At the r2SCAN+D3(BJ) level, In3GaSe4 (space group Pm) shows a ΔH_f of -0.7 eV/atom.
According to vdW-DF3-opt2, Sc7Ge2Te2 (space group Imm2) has an electronic DOS in a window of about ±0.4 eV centered on the Fermi energy of 1.040 states/eV per atom.
At the r2SCAN meta-GGA level, the Sb(Si) defect (4-fold site) in Ca2Ni4AlSi3 (space group C222) (1 in 9) shows a unit-cell parameter a of 5.646 Å, a lattice constant b of 5.661 Å, a c of 9.772 Å, a mean dopant–neighbour distance over the 4 closest atoms of 2.537 Å and a change in average atomic volume of 2.372 %.
At the HSEsol level, LaSeO3F(100) (space group P-1) (9.2 Å film) shows a calculated energy band gap of 5.8 eV.
According to r2SCAN+D3(BJ), the Cd(Hg) defect in Ag2HgGeSe2Te2 (space group C2) (1 in 4) (remark: doubtful: it includes the strain energy of another functional's geometry) has a substitution energy E_sub of -0.8 eV.
At the r2SCAN+D3(BJ)-ATM level, CsRbZn2P2(11-20) (space group P-3m1) (8.1 Å film) shows a VBM depth below vacuum of 3.4 eV.
According to r2SCAN+D3(BJ)-ATM, BaScAu(100) (space group P4/nmm) (7.2 Å film) has a vacuum work function of 2.6 eV.
At the revTPSS level, W3B (space group Cmcm) shows an electronic DOS in a window of about ±0.4 eV centered on the Fermi energy of 0.524 states/eV per atom.
According to PET-OMat-S (machine-learned potential), BaSn2Ge2 (space group I4/mmm) has a Voigt–Reuss–Hill shear modulus of 6.26 GPa, a Young's modulus (Voigt–Reuss–Hill average) of 17.97 GPa, a C11 of 50.99 GPa, a C12 of 40.70 GPa, a C13 of 43.05 GPa and a C33 of 72.06 GPa.
At the mBEEF level, rocksalt titanium(IV) carbide shows an electronic DOS in a window of about ±0.4 eV centered on the Fermi energy of 0.136 states/eV per atom.
According to DFT-LDA, YMnAu4(110) (space group P4/mmm) (10.0 Å film) (remark: doubtful: it includes the strain energy of another functional's geometry) has a surface energy σ of 1.4 J/m².
At the DFT (PBEsol) level, Ta5W(010) (space group Cmmm) (6.9 Å film) shows a surface energy σ of 2.7 J/m².
According to DFT (PBEsol), the (010) surface of Cd3HgSe4 (space group Pmc21) (14.9 Å film) has a VBM depth below vacuum of 5.6 eV.
At the HSE06 hybrid DFT level, PtNi6Zn2(100) (space group C2/m) (7.6 Å film) shows an electronic DOS in a window of about ±0.2 eV centered on the Fermi energy of 0.257 states/eV per atom, a spin polarization near E_F of 5.28 % and a maximum spin magnetic moment on a single atom of 1.025 Bohr magnetons.
According to HSE06 hybrid DFT, the neutral Vac(Co) defect in CoCuSn2 (space group P-6m2) (32-atom cell, from the pure elements) (remark: doubtful: it includes the strain energy of another functional's geometry) has a formation energy E_f of -0.2 eV.
At the r2SCAN meta-GGA level, Nb2WMo4 (space group R3m) shows a unit-cell parameter a of 4.512 Å and a c of 19.36 Å.
According to HSE06 hybrid DFT, Cd3Hg3SeTe5 (space group Pmm2) has a calculated widest gap in the density of states around E_F of 0.649 eV and a calculated highest occupied to lowest unoccupied eigenvalue gap of 0.649 eV.
According to HSE06 hybrid DFT, a (100) thin film of ZrCoBC (about 10 Å thick (on the ordered crystal's own axes), with Pt for the outermost Co) has an electronic DOS in a window of about ±0.2 eV centered on the Fermi energy of 0.255 states/eV per atom.
According to r2SCAN meta-GGA, the P(Ga) defect in hexagonal InGaO3 (space group P63/mmc) (1 in 6) has a substitution energy E_sub of 3.7 eV.
According to MACE-MPA-0 (machine-learned potential), Hf4Ta4TeSe3 (space group I4mm) (remark: doubtful: it includes the strain energy of another functional's geometry) has a ΔH_f of -0.7 eV/atom.
At the optB88-vdW level, MgSc3N (space group P1) shows an electronic DOS in a window of about ±0.4 eV centered on the Fermi energy of 0.996 states/eV per atom.
According to HSE06 hybrid DFT, the neutral Vac(La) defect in La4AgGa (space group P4/mcc) (24-atom cell, from the pure elements) (remark: doubtful: it includes the strain energy of another functional's geometry) has a formation energy E_f of 1.5 eV.
At the SevenNet-0 (machine-learned potential) level, Pd3Cu2(001) (space group P4/mmm) (9.0 Å film) shows a surface energy σ of 1.4 J/m².
According to DFT (PBEsol), Na substituting for Mo in wolframite-type MgMoO4 (space group P2/c) (1 in 4) (remark: doubtful) has a calculated widest gap in the density of states around E_F of 1.085 eV. In experiments on undoped MgMoO4 (C2/m), the band gap is 4.97 eV (single crystal, optical absorption edge).